Tl2HgSiTe4 (I-42m): theory against experiment

Lattice constant a: experiment: 8.393 Å (powder, X-ray diffraction) | calculated: PBEsol 8.326 Å; HSE06 8.561 Å; r²SCAN 8.552 Å
Density: experiment: 7.687 g/cm³ (tetragonal, X-ray density) | calculated: r²SCAN+rVV10 7.58 g/cm³; PBEsol 7.872 g/cm³; r²SCAN 7.29 g/cm³; HSE06 7.279 g/cm³; HSEsol 7.78 g/cm³
Lattice constant c: experiment: 7.04 Å (tetragonal) | calculated: r²SCAN 7.154 Å; PBEsol 6.985 Å; HSE06 7.145 Å